When KTiSSe (space group Pmm2) is calculated with SevenNet-0 (machine-learned potential), the lowest optical phonon at the zone centre (negative if imaginary) is 71.62 cm⁻¹.
When w-aluminum nitride (uniaxial ε_[0001] = +1.6%, ε_⊥ = 0) is calculated with r2SCAN, the lowest optical phonon at the zone centre (negative if imaginary) is 247.2 cm⁻¹.
We ran PBEsol on a two-dimensional crystal of molybdenum(VI) oxide (biaxially strained in plane by -2%) and found that its electron affinity is 7.1 eV.
We ran MACE-MPA-0 (machine-learned potential) on YSc4AlN6 (space group P4mm, no. 99) and found that its volume is 12 Å³/atom.
We ran PBEsol on alpha-lithium metaborate (at 4 GPa) (remark: doubtful) and found that its mean electron effective mass is 2.30 m_e.
We ran PBE+D3(BJ) on titanium disulfide (space group P-3m1, no. 164) and found that its lattice constant a is 3.357 Å, its lattice constant c is 5.517 Å, its density is 3.453 g/cm³ and its mean distance to the nearest neighbour is 2.409 Å. Experimentally, it has a = 3.41, c = 5.69 Å (trigonal C6, 298 K) and a density of 3.22 g/cm³ (293 K).
When MgTlGe (space group P63mc, no. 186) is calculated with PW91, the volume is 26 Å³/atom.
We ran PBEsol on hcp platinum (remark: doubtful) and found that its density of states within about 0.2 eV of the Fermi level is 1.891 states/eV per atom.
We ran LDA on orthorhombic barium metaplumbate (uniaxial strain ∥ [100]: -1.5%) and found that its volume is 15 Å³/atom. In experiments on unstrained BaPbO3 (Imma), the volume is 15.44 Å³/atom (diffraction).
We ran MACE-MPA-0 (machine-learned potential) on Sr3Sb4 (space group Fdd2, no. 43) and found that its shear modulus (Hill average) is 13.77 GPa, its Young's modulus (Hill average) is 35.72 GPa, its Poisson's ratio (Hill average) is 0.297, its longitudinal speed of sound in a polycrystal is 3.068 km/s, its transverse speed of sound in a polycrystal is 1.648 km/s and its elastic Debye temperature is 167.3 K.
When Co (space group Fm-3m) is calculated with PBE, the volume is 11 Å³/atom. In experiments on Co (Fm-3m), the volume is 11.13 Å³/atom (291 K, diffraction).
We ran PBEsol on Zn6GaAl3O12 (space group Cm, no. 8) and found that its mean electron effective mass is 0.25 m_e.
We ran PBEsol on BaSrCr2O6 (space group Fm-3m, no. 225) ((001)-plane biaxial strain: +3%) and found that its net magnetic moment is 0.0 μB/atom.
When NiTaNbMo3 (space group Cmm2, no. 35) (lattice parameters set to TiTaNbMo3 values) is calculated with revPBE, the density of states within about 0.2 eV of the Fermi level is 0.787 states/eV per atom.
We ran PET-OMAD-S (machine-learned potential) on Ba2TiSnO6 (space group P4/mmm, no. 123) and found that its volume is 13 Å³/atom.
When TaW3S8 (space group Pmm2, no. 25) (at 8 GPa) is calculated with r2SCAN+D3(BJ), the longest distance from S to its first shell of neighbours is 2.420 Å and the change in volume is -9.854 %.
We ran rev-vdW-DF2 on MoSeTe (space group P-6m2, no. 187) ((0001)-plane biaxial strain: +3.6%) (remark: without LO-TO splitting) and found that its highest zone-center phonon frequency is 314 cm-1.
We ran PBEsol on MgPb2TeO6 (space group Fm-3m, no. 225) and found that its mean electron effective mass is 0.47 m_e.
When GeSb4Se4 (space group P-3m1, no. 164) is calculated with LDA, the formation energy is -0.2 eV/atom.
When GaBN2 (space group P3m1, no. 156) is calculated with PBEsol, the mean electron effective mass is 0.38 m_e.
We ran LDA on InGaN2 (space group P-4m2, no. 115) ((001)-plane biaxial strain: -0.5%) (remark: without LO-TO splitting) and found that its highest zone-center phonon frequency is 633 cm-1.
We ran HSEsol on Sc2HfSiO7 (space group Cm, no. 8) (lattice parameters set to Sc2GeSiO7 values) and found that its computed band gap is 6.4 eV.
When Zr6TiN7 (space group R-3m, no. 166) is calculated with PET-OMat-S (machine-learned potential), the elastic constant C44 is 159.1 GPa, the Poisson's ratio (Hill average) is 0.265, the longitudinal speed of sound in a polycrystal is 7.732 km/s, the transverse speed of sound in a polycrystal is 4.371 km/s and the elastic Debye temperature is 636.1 K.
We ran PBEsol on VReTe4 (space group P-6m2) (at 0.5 GPa) and found that its net magnetic moment is 0.2 μB/atom.